Simulation summary

With GGA-PBE, we obtain for Mo<sub>3</sub>W<sub>2</sub> [R-3m] (at 10 GPa) a computed electronic band gap of 0.0 eV.

Calculations on Mg<sub>6</sub>S<sub>5</sub>Se [P3m1] with GGA-PBE yield a computed electronic band gap of 2.7 eV.

With EAM (force field), we obtain for AlCu [R-3m] (+1.5% uniaxial strain along [0001]) a ΔE vs. the undeformed cell of 1.828 meV/atom and a stress along the uniaxial loading direction (positive for tension) of 2.991 GPa.

With SCAN, we obtain for Al<sub>2</sub>InN<sub>4</sub>Sc [P2/m] (+1.6% uniaxial strain along [001]) (remark: doubtful) a direction-averaged hole mass m<sub>h</sub> (harmonic mean) of 0.680 m0.

Calculations on BaHf<sub>2</sub>O<sub>6</sub>Sr [Imm2] (on the lattice of BaSrTi2O6) with BLYP (remark: doubtful) yield a direction-averaged hole mass m<sub>h</sub> (harmonic mean) of 0.856 m0.

Calculations on LiNbO3-type O<sub>3</sub>TiZn [R3c] with GGA-PBEsol yield a computed electronic band gap of 2.8 eV. Experiment gives O3TiZn (R-3) a band gap of 3.1 eV.

With DFT-LDA, we obtain for InAuNiSn [P3m1] a computed electronic band gap of 0.0 eV.

Calculations on AlAsInP [R3m] (-0.8% biaxial strain in the (11-20) plane) with GFN1-xTB (tight binding) yield a V/N of 23 Å³ per atom.

Calculations on Al<sub>3</sub>Co [Pm-3m] (-2.4% uniaxial strain along [111]) with SevenNet-l3i5 (machine-learned potential) yield a V/N of 13 Å³ per atom.

Calculations on MoS<sub>2</sub>Se<sub>2</sub>Sn [P3m1] with GGA-PBEsol yield a computed electronic band gap of 0.0 eV.

With Tersoff (force field), we obtain for WZ AsGa (+1.2% uniaxial strain along [0001]) a V/N of 23 Å³ per atom. In experiments on unstrained AsGa (F-43m), the volume is 22.59 Å³/atom (diffraction).

With PBE+D3(BJ), we obtain for CdSSeZn [Pmm2] a V/N of 24 Å³ per atom.

With GGA-PBE, we obtain for AgCoO<sub>2</sub> [P6<sub>3</sub>/mmc] a computed electronic band gap of 0.3 eV.

Calculations on Fe<sub>3</sub>In<sub>2</sub> [R-3m] with vdW-DF-C09 yield a mean density of states in a window of roughly ±0.2 eV centred on E<sub>F</sub> of 0.860 states/eV per atom, a spin polarization near the Fermi level of -48.04 % and a largest on-site spin moment of 2.007 Bohr magnetons.

Calculations on Nb<sub>2</sub>O<sub>8</sub>TaTi [Cm] (on the lattice of Nb2TiVO8) with DFT-LDA yield a computed electronic band gap of 0.0 eV.

With DFT-LDA, we obtain for PtZn [P63/mmc] a formation energy from the elements of -0.1 eV per atom.

With GGA-PBE, we obtain for β-SiZr (-0.75% biaxial strain in the (010) plane) a V/N of 17 Å³ per atom. In the lab, unstrained SiZr (Cmcm) shows a volume of 17.49 Å³/atom (diffraction).

Calculations on CsAlO2 [Fd-3m] with GGA-PBEsol yield a cell parameter a of 8.121 Å, a ρ of 4.760 g/cm3, a mean nearest-neighbour (NN) spacing of 2.160 Å, a shortest Al–neighbor distance in the first coordination shell of 1.758 Å and a first-shell Al bond distance (max.) of 1.758 Å. Measurements on it find a = 8.098 Å (diffraction).

Calculations on AlVAs2I2 [Cm] with PBE+D3(BJ) yield a total magnetic moment per atom of 0.1 Bohr magnetons per atom.

Calculations on Ga3AlAs2Sb2 [R3m] with MACE-MPA-0 (machine-learned potential) yield a G<sub>Hill</sub> of 26.16 GPa, a Young's modulus E in the Hill approximation of 67.27 GPa, an elastic stiffness c11 of 91.92 GPa, an elastic stiffness c12 of 33.74 GPa, an elastic stiffness c13 of 28.42 GPa and an elastic stiffness c33 of 106.9 GPa.

With MACE-MPA-0 (machine-learned potential), we obtain for C<sub>4</sub>NbW<sub>3</sub> [P4/mmm] a formation energy from the elements of 0.0 eV per atom.

With GGA-PBEsol, we obtain for MoN<sub>2</sub>Zr [P-6m2] a ρ of 8.362 g/cm3, a mean nearest-neighbour (NN) spacing of 2.176 Å, a cell parameter a of 2.976 Å, a c lattice constant of 5.572 Å and a mean distance d<sub>avg</sub> of the 6 nearest atoms from the Zr site of 2.289 Å.

With PBE+D3(BJ), we obtain for AgO<sub>2</sub>Sb [P4mm] an electron band mass of 0.59 m0.

Calculations on PdNi3Ag2Sn2 [Pm] with SevenNet-0 (machine-learned potential) yield a G<sub>Hill</sub> of 20.43 GPa, a Young's modulus E in the Hill approximation of 58.03 GPa, a Poisson's ratio (Hill) of 0.420, an aggregate compressional wave velocity V<sub>P</sub> of 3.893 km s⁻¹, a polycrystalline transverse sound velocity of 1.444 km s⁻¹ and a Debye temperature from elastic constants of 195.4 K.

Calculations on AuCs [Pm-3m] (on the lattice of RbAu) with PET-OMAD-S (machine-learned potential) (remark: without LO-TO splitting) yield a top zone-centre optical mode of 72 cm⁻¹.

With GGA-PBE, we obtain for C<sub>5</sub>Ti<sub>8</sub> [R-3m] (+1% biaxial strain in the (0001) plane) a mean density of states in a window of roughly ±0.4 eV centred on E<sub>F</sub> of 0.495 states/eV per atom.

Calculations on Ge<sub>6</sub>Ti<sub>2</sub>W [C222] (+3% biaxial strain in the (001) plane) with GGA-PBEsol yield a V/N of 16 Å³ per atom.

Calculations on CoPtSi<sub>4</sub> [I4<sub>1</sub>/amd] with PW91 yield a mean density of states in a window of roughly ±0.4 eV centred on E<sub>F</sub> of 0.208 states/eV per atom.

With vdW-DF-cx, we obtain for Pb<sub>4</sub>S<sub>5</sub>Sb<sub>2</sub>Te<sub>2</sub> [R-3m] (remark: doubtful: the gap is so narrow that the bands may be inverted) an electron band mass of 0.10 m0.

With GGA-PBEsol, we obtain for CaMn<sub>4</sub>Si<sub>4</sub>Zr [C2/m] a V/N of 15 Å³ per atom.

With GGA-PBE, we obtain for LaPd3Se4 [Pm-3n] (-1.5% biaxial strain in the (110) plane) a ρ of 7.195 g/cm3, a mean nearest-neighbour (NN) spacing of 2.574 Å, a shortest Se–neighbor distance in the first coordination shell of 2.506 Å, a first-shell Se bond distance (max.) of 2.516 Å and a strain perpendicular to the (110) plane of 1.818 %.

With GGA-PBEsol, we obtain for MnFeNi6 [Fm-3m] a mean density of states in a window of roughly ±0.2 eV centred on E<sub>F</sub> of 0.791 states/eV per atom, a spin polarization near the Fermi level of -28.63 % and a largest on-site spin moment of 3.067 Bohr magnetons.